Calculated properties

BaAg₂Sb₂ (space group Cmme), Sr incorporated on the Ba sublattice, site fraction 1/6
functional: DFT-r2SCAN
N(E) within ~0.4 eV of EF: 0.297 states/eV per atom

SnMoTe₄ (space group P6̄m2)
functional: DFT-HSE06
remark: doubtful
N(E) within ~0.4 eV of EF: 0.323 states/eV per atom

Pt₅NiGeSi₂ (space group I4̄m2), (100) surface plane, 7.8-Å-thick slab
functional: DFT-HSE06
remark: doubtful
N(E) within ~0.2 eV of EF: 0.300 states/eV per atom

Zr6BiSb (space group Pm-3), Sn substituting for Sb, 1 in 8
functional: r2SCAN+D3(BJ)
N(E) within ~0.4 eV of EF: 1.224 states/eV per atom

Sc₃HfCu₂ (space group P4mm), (110) surface plane, 4.5-Å-thick slab
functional: SevenNet-l3i5 (machine-learned potential)
E_surf: 0.94 J m-2

Sc4RuAg3 (space group P4/mmm)
functional: r2SCAN+rVV10
heat of formation: -0.40 eV per atom

ScTa₂Ru (space group Immm), (010) surface plane, 9.0-Å-thick slab
functional: DFT-PBEsol
N(E) within ~0.2 eV of EF: 0.889 states/eV per atom

InGaAl2P4 (space group I-42m)
functional: AM05
computed maximum gap around the Fermi energy: 1.608 eV
computed energy gap between occupied and unoccupied states: 1.608 eV

LiVTiSe₄ (space group Cm), (010) surface plane, 8.7-Å-thick slab
functional: DFT-PBEsol
total magnetic moment per atom: 0.16 μB per atom

Ta₃VN₄ (space group P6̄m2), (112̄0) surface plane, 4.3-Å-thick slab
functional: PBEsol+DMFT
largest local d moment surviving at long times in the paramagnet: 0.427 Bohr magnetons
largest unscreened (instantaneous) d-shell local moment: 1.804 Bohr magnetons
quasi-particle mass in units of the bare band mass: 1.133

BaCa₄Mg (space group P4/mmm), Sn incorporated on the Mg sublattice, site fraction 1/4
functional: MACE-MPA-0 (machine-learned potential)
energy of substitution: -1.34 eV

NaYP₂S₆ (space group P1̄), neutral Y vacancy, cell size N_atoms = 40
functional: DFT-r2SCAN
computed maximum gap around the Fermi energy: 1.625 eV
computed energy gap between occupied and unoccupied states: 0.000 eV

VCuGa₂ (space group P4/mmm), neutral vanadium-on-Cu antisite, 32-atom cell, μi = μi(pure element)
functional: DFT-PBEsol
defect formation energy: 0.57 eV

SnGeN2 (space group Ima2)
functional: DFT-PBEsol
computed maximum gap around the Fermi energy: 0.641 eV
computed energy gap between occupied and unoccupied states: 0.641 eV

Hf₃S₄Se₂, vanadium incorporated on the Hf sublattice in a sheet, site fraction 1/12
functional: DFT-r2SCAN
total magnetization of the cell: 1 Bohr magnetons
maximum spin magnetic moment on a single atom: 1.088 Bohr magnetons

LaCu₂Zn₄ (space group I4/mmm), Ca incorporated on the La sublattice, site fraction 1/4
functional: DFT-PBEsol
energy of substitution: 0.09 eV

Rb₃K₂AuBi₂ (space group R3̄m), neutral Rb-on-Au antisite, 32-atom cell, μi = μi(pure element)
functional: DFT-HSE06
defect formation energy: 1.83 eV

LaLuO₃ (space group P6₃/mmc)
functional: DFT-HSE06
computed direct band gap: 4.843 eV
experiment: LaLuO3 (Pnma): optical gap = 5.6 eV (at an unstated temperature, on a single crystal)

ScTe (space group P6₃/mmc)
functional: DFT-r2SCAN
N(E) within ~0.4 eV of EF: 0.657 states/eV per atom

InAlO2 (space group R-3m), neutral In vacancy, 28-atom cell
functional: HSE12s
computed energy gap between occupied and unoccupied states: 0.000 eV

IrPt (space group I4₁/amd), (001) surface plane, 11.6-Å-thick slab
functional: r2SCAN+SOC
workfunction: 5.66 eV

Y₁₀In₃Te₃ (space group P6̄2m)
functional: DFT-r2SCAN
unit-cell parameter a: 8.992 Å
lattice parameter c: 6.461 Å

Ti2VO6 (space group Pnnm), (001) surface, 12.4 Å film
functional: DFT-PBEsol
E_surf: 1.58 J m-2

CsLaTe₂ (space group R3̄m), (112̄0) surface plane, 9.4-Å-thick slab
functional: r2SCAN+D3(BJ)-ATM
E_surf: 0.50 J m-2

Fe2Pt2Ni5 (space group C2/m), (100) surface, 12.0 Å film
functional: vdW-DF-cx
N(E) within ~0.2 eV of EF: 1.152 states/eV per atom
spin polarization around the Fermi energy: -69.76 %
maximum spin magnetic moment on a single atom: 2.825 Bohr magnetons

Heusler YAg₂In, (110) surface plane, 7.3-Å-thick slab
functional: DFT-r2SCAN
workfunction: 3.82 eV

V₄Fe₅Ga (space group P4/mmm), (110) surface plane, 4.0-Å-thick slab
functional: DFT-PBEsol
remark: doubtful
N(E) within ~0.2 eV of EF: 1.059 states/eV per atom
spin polarization around the Fermi energy: -32.00 %
maximum spin magnetic moment on a single atom: 1.203 Bohr magnetons

BaCaMg (space group I4mm), neutral Mg vacancy, cell size N_atoms = 27
functional: DFT-r2SCAN
N(E) within ~0.4 eV of EF: 1.072 states/eV per atom

CaHfIr (space group P4/nmm)
functional: r2SCAN+SOC
N(E) within ~0.4 eV of EF: 0.849 states/eV per atom

2H epsilon-GaSe, Li incorporated on the Se sublattice (site 1 of 2), site fraction 1/16
functional: r2SCAN+D3(BJ)-ATM
remark: doubtful
total magnetization of the cell: 1 Bohr magnetons

diamond (C), Cl on a lattice site, site fraction 1/54
functional: PBEsol+D3(BJ)
remark: doubtful
total magnetization of the cell: 0.331 Bohr magnetons
maximum spin magnetic moment on a single atom: 0.035 Bohr magnetons

ordered In₀.₈Ga₀.₂P (space group I4̄), (100) surface plane, 18.3-Å-thick slab
functional: DFT-HSE06
CBM depth below vacuum: 3.22 eV